[PBE] tetragonal MoO3 [P4/nmm]: crystal density = 4.015 g/cm^3, average nearest-neighbour interatomic distance = 1.802 Å, a-axis lattice constant = 5.273 Å, lattice parameter c = 4.282 Å, mean nearest-neighbour (NN) distance of molybdenum for a coordination number of 5 = 1.863 Å [observed: MoO3 (Pnma): density 4.696 g/cm³ (299 K)]
[PBEsol] ferroelectric LiTaO3 [R3c]: crystal density = 7.442 g/cm^3, average nearest-neighbour interatomic distance = 1.945 Å, a-axis lattice constant = 5.144 Å, lattice parameter c = 13.78 Å, mean nearest-neighbour (NN) distance of tantalum for a coordination number of 6 = 1.990 Å [observed: density 7.45 g/cm³ (trigonal, single crystal, 298 K), a = 5.154, c = 13.784 Å (rhombohedral R3c)]
[PBEsol] Ag4CoCuSn2 [Pm], 2 + 2 superlattice: crystal density = 9.883 g/cm^3, average nearest-neighbour interatomic distance = 2.710 Å, a-axis lattice constant = 5.817 Å, unit-cell parameter b = 4.568 Å, lattice parameter c = 10.01 Å, β (conventional cell) = 90.23 °
[PBE] tetragonal InSn [P4/mmm], 3/3 superlattice: crystal density = 6.949 g/cm^3, average nearest-neighbour interatomic distance = 3.360 Å, a-axis lattice constant = 3.360 Å, lattice parameter c = 14.83 Å, mean nearest-neighbour (NN) distance of indium for a coordination number of 12 = 3.418 Å, mean nearest-neighbour (NN) distance of tin for a coordination number of 12 = 3.393 Å
[PBEsol] tetragonal TiSnO4 [I-4m2], 1/1 superlattice: crystal density = 5.027 g/cm^3, average nearest-neighbour interatomic distance = 1.985 Å, a-axis lattice constant = 3.847 Å, lattice parameter c = 10.29 Å, mean nearest-neighbour (NN) distance of titanium for a coordination number of 6 = 1.979 Å, mean nearest-neighbour (NN) distance of tin for a coordination number of 6 = 2.050 Å
[r2SCAN+D3(BJ)] monoclinic HfZrNb2Se8 [P2/m]: crystal density = 6.433 g/cm^3, average nearest-neighbour interatomic distance = 2.620 Å, a-axis lattice constant = 6.285 Å, unit-cell parameter b = 3.607 Å, lattice parameter c = 12.38 Å, β (conventional cell) = 90.16 °
[PBE] MgCd3Se2S2 [Cmm2], 1 + 1 superlattice: crystal density = 4.468 g/cm^3, average nearest-neighbour interatomic distance = 2.548 Å, a-axis lattice constant = 8.490 Å, unit-cell parameter b = 8.505 Å, lattice parameter c = 6.007 Å, mean nearest-neighbour (NN) distance of sulfur for a coordination number of 4 = 2.560 Å
[PBEsol] hexagonal NbSiC2 [P63mc]: crystal density = 4.951 g/cm^3, average nearest-neighbour interatomic distance = 1.954 Å, a-axis lattice constant = 3.202 Å, lattice parameter c = 10.95 Å, mean nearest-neighbour (NN) distance of niobium for a coordination number of 4 = 2.070 Å
[PBEsol] trigonal Pb2FeSe2Te [P3m1]: crystal density = 8.229 g/cm^3, average nearest-neighbour interatomic distance = 2.852 Å, a-axis lattice constant = 4.107 Å, lattice parameter c = 10.44 Å, mean nearest-neighbour (NN) distance of iron for a coordination number of 6 = 2.724 Å
[LDA] tetragonal CdZnO2 [P4/mmm]: crystal density = 7.753 g/cm^3, average nearest-neighbour interatomic distance = 2.235 Å, a-axis lattice constant = 3.171 Å, lattice parameter c = 4.469 Å, mean nearest-neighbour (NN) distance of cadmium for a coordination number of 6 = 2.240 Å
[PBE] Ti2TaNbSi2Ge2 [Pmm2], 1 + 1 superlattice: crystal density = 7.351 g/cm^3, average nearest-neighbour interatomic distance = 2.699 Å, a-axis lattice constant = 2.968 Å, unit-cell parameter b = 8.421 Å, lattice parameter c = 5.160 Å, mean nearest-neighbour (NN) distance of tantalum for a coordination number of 12 = 2.856 Å
[PBEsol] orthorhombic Ti2TaVMo2 [Imm2], 1/1 superlattice: crystal density = 8.991 g/cm^3, average nearest-neighbour interatomic distance = 2.687 Å, a-axis lattice constant = 5.029 Å, unit-cell parameter b = 5.277 Å, lattice parameter c = 7.232 Å, mean nearest-neighbour (NN) distance of tantalum for a coordination number of 16 = 3.047 Å
[PBE] Ca2SrMgSi2 [P21/c], 2 + 2 superlattice: crystal density = 2.502 g/cm^3, average nearest-neighbour interatomic distance = 2.884 Å, a-axis lattice constant = 9.981 Å, unit-cell parameter b = 8.783 Å, lattice parameter c = 7.522 Å, β (conventional cell) = 91.57 °
[LDA] orthorhombic CoNiB2 [Amm2]: crystal density = 7.669 g/cm^3, average nearest-neighbour interatomic distance = 1.918 Å, a-axis lattice constant = 2.957 Å, unit-cell parameter b = 2.849 Å, lattice parameter c = 7.159 Å, mean nearest-neighbour (NN) distance of cobalt for a coordination number of 7 = 2.098 Å
[PBE] trigonal Al2NP [P3m1]: crystal density = 2.694 g/cm^3, average nearest-neighbour interatomic distance = 2.037 Å, a-axis lattice constant = 3.485 Å, lattice parameter c = 5.798 Å, ⟨dNN⟩ for Al = 1.989 Å
[PBE] trigonal Mn2Cd2AsPI2 [P3m1], 2/2 superlattice: crystal density = 5.865 g/cm^3, average nearest-neighbour interatomic distance = 2.722 Å, a-axis lattice constant = 3.961 Å, lattice parameter c = 28.94 Å, mean nearest-neighbour (NN) distance of phosphorus for a coordination number of 3 = 2.435 Å, mean nearest-neighbour (NN) distance of arsenic for a coordination number of 3 = 2.577 Å
[PBEsol] rhombohedral BiScO3 [R3c]: crystal density = 7.419 g/cm^3, average nearest-neighbour interatomic distance = 2.106 Å, a-axis lattice constant = 5.718 Å, lattice parameter c = 14.32 Å, mean nearest-neighbour (NN) distance of scandium for a coordination number of 6 = 2.117 Å
[PBE] YLuO3 [P3m1], 1 + 1 superlattice: crystal density = 7.833 g/cm^3, average nearest-neighbour interatomic distance = 2.246 Å, a-axis lattice constant = 3.618 Å, lattice parameter c = 5.834 Å, mean nearest-neighbour (NN) distance of yttrium for a coordination number of 7 = 2.367 Å, mean nearest-neighbour (NN) distance of lutetium for a coordination number of 7 = 2.342 Å
[r2SCAN+D3(BJ)] orthorhombic SiSe2 [Ibam]: crystal density = 3.682 g/cm^3, average nearest-neighbour interatomic distance = 2.281 Å, a-axis lattice constant = 5.944 Å, unit-cell parameter b = 9.669 Å, lattice parameter c = 5.839 Å, mean nearest-neighbour (NN) distance of selenium for a coordination number of 2 = 2.281 Å [observed: density 3.65 g/cm³, a = 5.998 Å (structure determination, on the paper's own axes)]
[PBE] tetragonal Cs2HgPbF6 [P4/mmm], 1/1 superlattice: crystal density = 5.939 g/cm^3, average nearest-neighbour interatomic distance = 2.538 Å, a-axis lattice constant = 4.825 Å, lattice parameter c = 9.458 Å, mean nearest-neighbour (NN) distance of lead for a coordination number of 6 = 2.431 Å, mean nearest-neighbour (NN) distance of mercury for a coordination number of 6 = 2.362 Å
[PBE] orthorhombic TaNbCS [Imm2]: crystal density = 9.785 g/cm^3, average nearest-neighbour interatomic distance = 2.347 Å, a-axis lattice constant = 3.060 Å, unit-cell parameter b = 3.181 Å, lattice parameter c = 11.09 Å, mean nearest-neighbour (NN) distance of sulfur for a coordination number of 6 = 2.487 Å
[PBEsol] orthorhombic CsO [Immm]: crystal density = 4.870 g/cm^3, average nearest-neighbour interatomic distance = 2.205 Å, a-axis lattice constant = 4.289 Å, unit-cell parameter b = 6.359 Å, lattice parameter c = 7.446 Å, mean nearest-neighbour (NN) distance of cesium for a coordination number of 6 = 2.972 Å [observed: density 4.74 g/cm³ (powder, X-ray density), a = 4.322, b = 6.43, c = 7.517 Å (diffraction, on the paper's own axes)]
[PBE] monoclinic NiPdGeSi [Pm], 2/2 superlattice: crystal density = 7.633 g/cm^3, average nearest-neighbour interatomic distance = 2.391 Å, a-axis lattice constant = 6.015 Å, unit-cell parameter b = 3.498 Å, lattice parameter c = 10.99 Å, β (conventional cell) = 90.03 °
[PBE+D3(BJ)] hexagonal TaWSe4 [P-6m2]: crystal density = 9.172 g/cm^3, average nearest-neighbour interatomic distance = 2.563 Å, a-axis lattice constant = 3.350 Å, lattice parameter c = 12.68 Å, mean nearest-neighbour (NN) distance of selenium for a coordination number of 3 = 2.563 Å [observed: W0.50Ta0.50Se2 (alloy, CdCl2 type, R-3m): density 8.999 g/cm³ (powder, X-ray density)]
[PBE] hexagonal AlGaN2 [P-6m2], 1/1 superlattice: crystal density = 4.798 g/cm^3, average nearest-neighbour interatomic distance = 1.917 Å, a-axis lattice constant = 3.321 Å, lattice parameter c = 4.520 Å, mean nearest-neighbour (NN) distance of aluminum for a coordination number of 5 = 2.054 Å, mean nearest-neighbour (NN) distance of gallium for a coordination number of 5 = 2.054 Å
[PBE] trigonal In2SbAs [P3m1], 3/3 superlattice: crystal density = 5.358 g/cm^3, average nearest-neighbour interatomic distance = 2.750 Å, a-axis lattice constant = 4.527 Å, lattice parameter c = 22.34 Å, mean nearest-neighbour (NN) distance of antimony for a coordination number of 4 = 2.834 Å, mean nearest-neighbour (NN) distance of arsenic for a coordination number of 4 = 2.727 Å
[PBE] cubic K2TaNbO6 [Fm-3m], 1/1 superlattice: crystal density = 5.696 g/cm^3, average nearest-neighbour interatomic distance = 2.180 Å, a-axis lattice constant = 8.054 Å, mean nearest-neighbour (NN) distance of niobium for a coordination number of 6 = 2.012 Å, mean nearest-neighbour (NN) distance of tantalum for a coordination number of 6 = 2.015 Å
[PBE] MgZnCd2O4 [Cm], 1 + 1 superlattice: crystal density = 5.421 g/cm^3, average nearest-neighbour interatomic distance = 2.052 Å, a-axis lattice constant = 12.48 Å, unit-cell parameter b = 3.466 Å, lattice parameter c = 6.064 Å, β (conventional cell) = 117.9 °
[r²SCAN] tetragonal Re6GaIr [P4/nmm], 2/2 superlattice: crystal density = 19.51 g/cm^3, average nearest-neighbour interatomic distance = 2.667 Å, a-axis lattice constant = 3.897 Å, lattice parameter c = 15.45 Å, mean nearest-neighbour (NN) distance of iridium for a coordination number of 12 = 2.737 Å, mean nearest-neighbour (NN) distance of gallium for a coordination number of 12 = 2.763 Å
[r²SCAN] Pd2Cu2InSnBi2 [P3m1], 1 + 1 superlattice: crystal density = 9.953 g/cm^3, average nearest-neighbour interatomic distance = 2.689 Å, a-axis lattice constant = 4.216 Å, lattice parameter c = 10.74 Å, mean nearest-neighbour (NN) distance of tin for a coordination number of 6 = 2.763 Å, mean nearest-neighbour (NN) distance of indium for a coordination number of 6 = 2.764 Å
[PBEsol] trigonal Li2CuHgSb2 [P3m1], 3/3 superlattice: crystal density = 7.071 g/cm^3, average nearest-neighbour interatomic distance = 2.725 Å, a-axis lattice constant = 4.411 Å, lattice parameter c = 21.80 Å, mean nearest-neighbour (NN) distance of mercury for a coordination number of 7 = 2.824 Å, mean nearest-neighbour (NN) distance of copper for a coordination number of 7 = 2.680 Å
[r²SCAN] monoclinic Hf2Zr2CN3 [C2/m], 2/2 superlattice: crystal density = 10.24 g/cm^3, average nearest-neighbour interatomic distance = 2.271 Å, a-axis lattice constant = 10.75 Å, unit-cell parameter b = 3.238 Å, lattice parameter c = 5.615 Å, β (conventional cell) = 100.1 °